According to DFT-HSE06, AgCs5P2 [P63/mmc, No. 194] has a computed band gap of 0.9 eV.
At the DFT-HSE06 level, InMgAsTe [P3m1, No. 156] shows a computed direct band gap of 0.60 eV and a computed SOC-corrected band gap of 0.48 eV.
According to DFT-r2SCAN, Sc2CSe [P63/mmc] has a net magnetization of 0.0 μB per atom.
According to HSEsol, ordered Ge0.75Si0.25O2 [P21/c, No. 14] has a formation energy per atom of -2.1 eV per atom.
At the DFT-r2SCAN level, Co6ScGe6 [P6/mmm, No. 191] shows a density of 8.32 g cm⁻³, an E_hull (compound itself excluded from the hull) of 35 meV/atom, a cohesive energy of 4.49 eV per atom and a D(E_F) of 0.36 per eV per atom.
At the DFT-r2SCAN level, Ti2CoAl3 [R-3m] shows a volume of 15 Å3/atom.
In the lab, NiAl (Pm-3m) shows a shear modulus of 71.5 GPa (B2, 298 K) and a Young's modulus of 193 GPa (polycrystal, 295 K). At the DFT-r2SCAN level, B2 NiAl [Pm-3m] shows a modulus of rigidity (G) of 84 GPa and a modulus of elasticity in tension of 218 GPa.
According to r2SCAN+U, Mn7O8 [Fm-3m, No. 225] has an incompressibility of 148 GPa.
According to DFT-r2SCAN, the (100) surface of PtCu3 [Pm-3m] has a surface formation energy of 1.9 J/m^2.
According to rev-vdW-DF2, ScSe3 [P4/ncc, No. 130] has a computed band gap of 0.0 eV.
According to DFT-r2SCAN, VCu3Se4 [Fmm2, No. 42] has a formation energy per atom of -0.5 eV per atom.
At the r2SCAN+rVV10 level, the (01-13) Cd2Ca4As2Se3 surface [P-3m1, No. 164] shows a surface formation energy of 0.6 J/m^2.
At the DD-RSH-CAM, as a correction to r2SCAN+rVV10 level, the (0001) HgLu2Se2S2 surface [R-3m, No. 166] (remark: the crystal distorts in a learned potential) shows a DD-RSH-CAM ionization potential of 7.59 eV and an electron affinity (EA) from the DD-RSH-CAM hybrid functional of 5.06 eV.
According to r2SCAN+rVV10, against HSE06's band edges, the point defect Ge_As in BiAs3O6 [P-1, No. 2] (remark: relaxed again to an a axis 8% shorter than its try's) has an ionization energy of the deepest defect level, measured from the nearer band edge of 1.88 eV, a donor depth below E_c of 1.91 eV and an acceptor level position above E_v of 1.88 eV.
At the DFT-HSE06 level, Ag14Li3IBr18 [P31m, No. 157] shows a computed band gap of 0.8 eV.
According to DFT-PBEsol, Cd2BaLi6O6 [R-3, No. 148] has a ⟨γ⟩_Wulff of 0.48 J/m^2, a Wulff area fraction of the main facet family of 69 %, a degree of flatness of the equilibrium particle shape of 1.17, an elongation of the Wulff shape of 1, a Wadell sphericity of the Wulff polyhedron of 0.87 and a nanoparticle formation energy (size 5 nm) of -1.651 eV per atom.
At the DFT-r2SCAN level, the (10-11) Y2La3Ge3 surface [P63/mcm, No. 193] shows an E_vac − E_F of 2.8 eV.
According to DFT-r2SCAN, the point defect V_Ge^{0} in Ca15Ge8SiO32 [P1, No. 1] (Ge-rich chemical potentials) has a formation energy E_f of 0.2 eV.
According to rev-vdW-DF2, HAsO3 [C2/c, No. 15] has an area-normalized exfoliation energy of 47.4 meV/Å².
According to DFT-r2SCAN, the (1 0 1) RhNi2Y3Sb3 surface [Pnma, No. 62] (ISPIN = 1) has an E_vac − E_F of 4.2 eV.
According to DFT-PBEsol, Hf3Ge [I-4, No. 82] has a modulus of rigidity (G) of 66 GPa and a modulus of elasticity in tension of 169 GPa.
According to DFT-PBEsol, the (1 0 1) Ta2Ti2NaN5 surface [C2/m, No. 12] has a surface formation energy of 1.1 J/m^2.
At the DFT-PBEsol level, the (3 3 1) Re2WTi surface [Fm-3m, No. 225] shows a surface formation energy of 3.7 J/m^2.
According to DFT-r2SCAN, the (0 1 0) VCa2N3 surface [C2/c, No. 15] has a r2SCAN E_ads(NH3, molecular) of -0.80 eV.